{"compound": "trigonal Mn7 Nb2 Ti3", "space_group": "P-3m1", "method": "DFT-r2SCAN", "shear modulus [GPa]": 81, "Young's modulus [GPa]": 187}
{"compound": "monoclinic CaZrSe3 (calcium zirconium selenide)", "space_group": "P2/m", "method": "r2SCAN+rVV10", "formation energy [eV/atom]": -1.85}
{"compound": "orthorhombic Fe2 Li5 Mn3 N5", "space_group": "Pmn21", "method": "DFT (LDA)", "bulk modulus [GPa]": 128}
{"compound": "(103) monoclinic Al10 Co3 Fe7 surface", "space_group": "P2/m", "method": "DFT-r2SCAN", "surface energy [J/m2]": 2.31}
{"compound": "ZnCoO2", "space_group": "Pna21", "method": "r2SCAN+U", "formation energy [eV/atom]": -1.47}
{"compound": "orthorhombic Cu1 K1 S1", "space_group": "Cmcm", "method": "r2SCAN+rVV10", "bulk modulus [GPa]": 23}
{"compound": "Cr2SiO4", "space_group": "Fddd", "method": "r2SCAN+U+rVV10", "bulk modulus [GPa]": 127, "measured": "bulk modulus 94.7 GPa (single crystal, high-pressure single-crystal X-ray diffraction to 9.2 GPa)"}
{"compound": "(101) needle-like strontium hafnium selenide surface", "space_group": "Pnma", "method": "r2SCAN+rVV10", "surface energy [J/m2]": 0.73}
{"compound": "orthorhombic Nb1 O4 Se1", "space_group": "Pmm2", "method": "r2SCAN+rVV10", "magnetic moment [μB/atom]": 0.00}
{"compound": "trigonal Al6 Cu1 Fe2 Pd3", "space_group": "P-3m1", "method": "DFT-r2SCAN", "volume [Å³/atom]": 13.4}
{"compound": "monoclinic Mo1 Nb2 O6", "space_group": "P21/m", "method": "DFT-HSE06", "calculated least direct gap [eV]": 0.99, "density [g/cm³]": 6.27}
{"compound": "cubic B1 S8 V4", "space_group": "F-43m", "system": "j: 0.32, double counting: fixed, bands: pbesol, kelvin: 600", "method": "PBEsol+DMFT at 600 K with J = 0.32 eV and a fixed double counting, paramagnetic", "paramagnet's gap by DMFT [eV]": 0.0, "mass enhancement by DMFT": 1.40, "electronic heat capacity coefficient γ by DMFT, per formula unit [mJ/(mol K²)]": 27.2, "paramagnet's largest lasting local moment along one axis by DMFT [μB]": 0.36, "largest instantaneous local moment along one axis by DMFT [μB]": 1.71}
{"compound": "cubic Mn3 N1 Zr3", "space_group": "Fd-3m", "method": "DFT-r2SCAN", "shear modulus [GPa]": 90, "Young's modulus [GPa]": 214}
{"compound": "orthorhombic Ba1 Zn5", "space_group": "Cmcm", "method": "the learned potential PET-MAD, at its own relaxed structure and not DFT's", "volume in a learned potential, at its own relaxed structure [Å³ per atom]": 19.51, "formation energy in a learned potential, at its own relaxed structures [eV per atom]": -0.274, "energy above rivals in a learned potential, at its own relaxed structures [meV per atom]": -38}
{"compound": "monoclinic Ag2 Li1 O4 V1", "space_group": "P21/c", "method": "DFT-r2SCAN", "magnetic moment [μB/atom]": 0.00}
{"compound": "(321) cubic Be1 Nb6 Sn1 surface", "space_group": "Pm-3", "method": "DFT-r2SCAN", "surface energy [J/m2]": 1.88}
{"compound": "tetragonal Mg1 N4 Ta2", "space_group": "I-42d", "method": "DFT-r2SCAN", "magnetic moment [μB/atom]": 0.00}
{"compound": "HoCoFeCl7", "space_group": "P63mc", "method": "r2SCAN+U+rVV10", "remark": "4f moments left out", "largest atomic moment [μB]": 3.57, "magnetisation [T]": 0.00, "lead of parallel spins over the best other order [meV per magnetic atom]": -1}
{"compound": "monoclinic O6 Si1 W2", "space_group": "Cm", "method": "r2SCAN+rVV10", "formation energy [eV/atom]": -2.39}
{"compound": "monoclinic Ba1 N4 W1 Zr1", "space_group": "P21/m", "method": "DFT-r2SCAN", "formation energy [eV/atom]": -1.23}
{"compound": "CoIr2S5", "space_group": "P-1", "method": "r2SCAN+rVV10", "formation energy [eV/atom]": -0.46}
{"compound": "trigonal Hf1 N5 Sr1 Y3", "space_group": "P3m1", "method": "DFT-r2SCAN", "formation energy [eV/atom]": -1.71}
{"compound": "cubic Ac1 Au1 Sn1", "space_group": "F-43m", "method": "DFT-r2SCAN", "formation energy [eV/atom]": -0.88}
{"compound": "Ni5B3", "space_group": "I4/mcm", "method": "PET-MAD, harmonic, on a structure that the potential relaxed and DFT didn't", "lowest optical phonon at Γ (negative if imaginary) by a learned potential [cm⁻¹]": 88, "highest phonon at Γ without the LO shift by a learned potential [cm⁻¹]": 727, "lowest phonon among the waves that double the cell (negative if imaginary) by a learned potential [cm⁻¹]": -85, "most imaginary phonon (negative, or 0 if there is none) by a learned potential [cm⁻¹]": -85, "top of the phonon spectrum by a learned potential [cm⁻¹]": 727}